Simulation summary

Crystal & Space group & measured & Functional & Result \\
\hline
Cu3In2Sb4 & P4/mmm, tetragonal & - & r2SCAN+rVV10 & volume 22.2 Å³ per atom \\
Tl2MoO6 & Pbcn, orthorhombic & - & r2SCAN & volume 13.5 Å³ per atom \\
CuPtMo2S6 & Pnma & - & r2SCAN+rVV10 & volume 17.4 Å³ per atom \\
Li6Mg7HfP8 & F-43m, cubic & - & r2SCANh & volume 19.5 Å³ per atom \\
Ti2GaSi & Pmma, orthorhombic & - & r2SCAN & formation energy -0.64 eV per atom \\
Cu3PtO4 & Pmna & - & r2SCAN+U+rVV10 & volume 11.2 Å³ per atom \\
CaTcO3 & R-3c, rhombohedral & CaTcO3 (Pnma): volume 11.56 Å³/atom (293 K, diffraction) & r2SCAN & volume 11.7 Å³ per atom \\
MgTi2Au & I4/mmm, tetragonal & - & r2SCAN & largest atomic moment 0.94 μB; magnetisation 0.00 T; size of the spin polarisation at Fermi level 0.00 %; lead of parallel spins over the best other order -5 meV per magnetic atom \\
ZrNBr & Pmmn, orthorhombic & volume 21.37 Å³/atom (diffraction) & r2SCAN+rVV10 & volume 21.5 Å³ per atom \\
Cs3TlI4(01-18) surface & R-3m, rhombohedral & - & r2SCAN+rVV10 & ionization energy 5.33 eV \\
Co2Pd3CuZn6 & P-3m1 & - & PBEsol & magnetic moment 0.00 μB per atom \\
BaCaTiF7 & P21/c & - & r2SCAN+U & calculated band gap 2.17 eV \\